C6H4N8O3 (C2/c): theory against experiment

Volume: calculated: r2SCAN+rVV10 10.28 Å³/atom | expt.: 11.09 Å³/atom (293 K, diffraction)